DFT results

| Compound | Symmetry | Case | Theory | Mean atomic volume [Å³/atom] | experimental value |
|---|---|---|---|---|---|
| Ti-Nb-V-Zn compound Ti6Nb2VZn3 | No. 65 | ε_biax = -2.4% in the (001) plane | HISS | 16.1 | - |
| tungstenite (tungsten disulfide) | No. 194 | - | DFT (LDA) | 17.1 | volume = 17.68 Å³/atom (diffraction) |
| TaNb4Mo | Cmmm | +1% uniaxial strain along [100] | DFT-PBEsol | 17.2 | - |
| Li-Pd compound Li5Pd | No. 189 | - | revTPSS | 15.9 | - |
| NiB4 (nickel boride) | No. 166 | ε_biax = +2% in the (0001) plane | DFT (LDA) | 7.3 | - |
| Ta-Nb-Mo compound Ta4NbMo | No. 38 | - | r2SCAN+SOC | 17.5 | - |
| BaScSiF | No. 129 | ε_biax = +0.75% in the (100) plane | hybrid DFT (HSE06) | 25.5 | - |
| Sr2HfAlO6 | Fm-3m | - | MACE-MPA-0 (machine-learned potential) | 12.6 | - |
| dititanium carbide | No. 60 | - | GFN1-xTB (tight binding) | 12.8 | - |
| Zr-Cu-Ni-Ga compound ZrCuNi3Ga | No. 160 | - | hybrid DFT (HSE06) | 13.0 | - |
| TiN | P63/mmc | started as NiAs type | DFT-PBEsol | 9.6 | TiN (Fm-3m): volume = 9.51 Å³/atom (diffraction) |
| Sc3InO6 (scandium indium oxide) | No. 164 | - | DFT (r2SCAN) | 12.5 | - |
| VMo3Cu4Al4 | I4mm | at 16 GPa | DFT (r2SCAN) | 12.8 | - |
| LiBGeO4 | No. 82 | - | MACE-MPA-0+D3(BJ) (machine-learned potential) | 10.2 | volume = 9.99 Å³/atom (diffraction) |
| Sc4AlGa3 | Cm | at 20 GPa | DFT (LDA) | 15.6 | - |
| CuAgHgI4 (copper silver mercury iodide) | No. 82 | - | BEEF-vdW | 38.9 | - |